Simulation summary

compound  symmetry  system  expt.  method  remark  result
GaAl3O6  R3  -  GaAl3O6 (alloy, R-3c): band gap = 7.88 eV (film, XPS energy-loss onset)  PBE0  -  computed smallest valence-to-conduction band gap at the same k-point 7.211 eV
tetragonal InGa2C2  #139  -  -  MACE-MPA-0 (machine-learned potential)  -  elastic stiffness constant C44 30.99 GPa
tetragonal Pb2CdMgO4  #99  -  -  rev-vdW-DF2  -  unit cell dimension a 4.108 Å; length of lattice vector c 8.396 Å; crystallographic density Dx 7.209 g/cc; nearest-neighbor distance averaged over all atoms 2.190 Å; shortest Cd nearest-neighbour distance 2.186 Å; maximum first-shell Cd–neighbour separation r_max 2.186 Å
hexagonal GaInZn4O7  #194  -  -  r2SCAN  -  formation energy -1.76 eV per atom
CoRuGeSi  Pm  -  -  PBE  -  net spin moment 0.13 μB per atom
cubic tantalum  #229  uniaxial [110] strain of +1.6%  -  BLYP  -  near-Fermi-level density of states (DOS, window half-width ≈ 0.2 eV) 1.449 states/eV per atom; average electron speed at the Fermi level 5.642 10⁵ m/s; strain energy Es 2.268 meV/atom; σ_uniaxial (tensile > 0) 2.198 GPa
rhombohedral HfTi2BaO6  #155  -  -  PBEsol  -  crystallographic density Dx 7.045 g/cc; nearest-neighbor distance averaged over all atoms 2.023 Å; unit cell dimension a 5.582 Å; length of lattice vector c 13.30 Å; average distance from the Ti site to its 6 nearest neighbors 2.038 Å
trigonal CdMnTe2  #164  -  -  r2SCAN  doubtful: it includes the strain energy of another functional's geometry  formation energy -0.44 eV per atom
rhombohedral Nb5C2N3  #166  under 2 GPa pressure  -  PBEsol  -  unit cell dimension a 3.106 Å; length of lattice vector c 38.29 Å; crystallographic density Dx 8.261 g/cc; nearest-neighbor distance averaged over all atoms 2.184 Å; shortest C nearest-neighbour distance 2.168 Å; maximum first-shell C–neighbour separation r_max 2.171 Å
tetragonal NbNa3O8  #121  -  -  PBE  -  average volume per atom 13.0 Å^3/atom
rutile tungsten dioxide  #136  -  WO2 (P21/c): formation enthalpy = -587 kJ/mol  PBEsol  -  formation energy -1.98 eV per atom
cubic Ru2Ta  #227  -  -  PET-OMat-S (machine-learned potential)  -  average volume per atom 15.6 Å^3/atom
hexagonal ZnK6Se4  #186  -  -  r2SCAN  -  unit cell dimension a 10.19 Å; length of lattice vector c 7.900 Å; crystallographic density Dx 2.878 g/cc; nearest-neighbor distance averaged over all atoms 2.942 Å; shortest Se nearest-neighbour distance 2.533 Å; maximum first-shell Se–neighbour separation r_max 2.538 Å
monoclinic GaInCu2O4  #10  -  -  RPBE  -  formation energy -1.07 eV per atom
orthorhombic SiGeO4  #65  -  -  PBE  doubtful  VRH Poisson's ratio 0.228; speed of sound (longitudinal, polycrystalline) 9.319 km s⁻¹
Mn2Fe5  R-3m  +4.5% uniaxial strain along [0001]  -  r2SCAN  doubtful  near-Fermi-level density of states (DOS, window half-width ≈ 0.2 eV) 1.762 states/eV per atom
4H-silicon carbide  -  (0001) plane strained biaxially by +0.5%  -  Tersoff (force field)  -  strain energy Es 0.949 meV/atom; avg. in-plane stress (+ = tension) 2.986 GPa
Ca2Bi2Se5  P-3m1  -  -  rev-vdW-DF2  -  harmonic average of the effective mass of holes over crystal directions 0.365 m0
B6N5P  P-6m2  -  -  MACE-MPA-0+D3(BJ) (machine-learned potential)  without LO-TO splitting  ω_max(Γ) 1707 cm⁻¹
orthorhombic nickel monosilicide  #59  uniaxial [010] strain of -1.2%  -  LDA  -  near-Fermi-level density of states (DOS, window half-width ≈ 0.2 eV) 0.269 states/eV per atom; average electron speed at the Fermi level 5.927 10⁵ m/s; strain energy Es 0.402 meV/atom; σ_uniaxial (tensile > 0) -0.928 GPa
orthorhombic In2BSb3  #44  -  -  r2SCAN  -  unit cell dimension a 4.263 Å; unit-cell edge length b 12.94 Å; length of lattice vector c 6.242 Å; crystallographic density Dx 5.844 g/cc; nearest-neighbor distance averaged over all atoms 2.486 Å; shortest B nearest-neighbour distance 2.288 Å
rhombohedral TaLi2AsO6  #146  -  -  GLLB-SC  -  harmonic average of the effective mass of holes over crystal directions 2.936 m0
HfGeO4  I41md  on the lattice of HfTiO4  -  optB86b-vdW  -  computed band-gap energy 1.59 eV
In2AlAs2Sb  P3m1  at 3 GPa  -  r2SCAN  -  average volume per atom 27.4 Å^3/atom
trigonal Zn2Hg3CdO6  #156  under 9 GPa pressure  -  rSCAN  -  average volume per atom 14.0 Å^3/atom
rhombohedral TlYO3  #155  -  -  PBE  -  Debye temperature from elastic wave velocities 305.6 K
trigonal Al3ScO6  #164  -  -  LDA  -  computed band-gap energy 4.09 eV
Cs2ClBr  P4/mmm  -3% biaxial strain in the (001) plane  -  PBEsol+D3(BJ)  -  average volume per atom 32.6 Å^3/atom
monoclinic magnesium metaphosphate  #15  -  -  LDA  -  average volume per atom 11.1 Å^3/atom
hexagonal MoNbSe2Te2  #187  -  -  PBE+D3(BJ)  -  crystallographic density Dx 7.470 g/cc; nearest-neighbor distance averaged over all atoms 2.662 Å; unit cell dimension a 3.395 Å; length of lattice vector c 13.40 Å; average distance from the Nb site to its 6 nearest neighbors 2.772 Å
Sc2InAl2N5  C2/m  -  -  PW91  -  relative energy taking the Imm2 atomic ordering with 37% unlike-species pairs as zero 0.167 meV/atom
orthorhombic SiSe2  Ibam  +1.5% biaxial strain in the (001) plane  unstrained SiSe2 (bulk chain structure of edge-sharing tetrahedra, Ibam): highest zone-centre phonon = 515 cm⁻¹ (Raman)  CHGNet 0.3.0+D3(BJ) (machine-learned potential)  without LO-TO splitting  ω_max(Γ) 402 cm⁻¹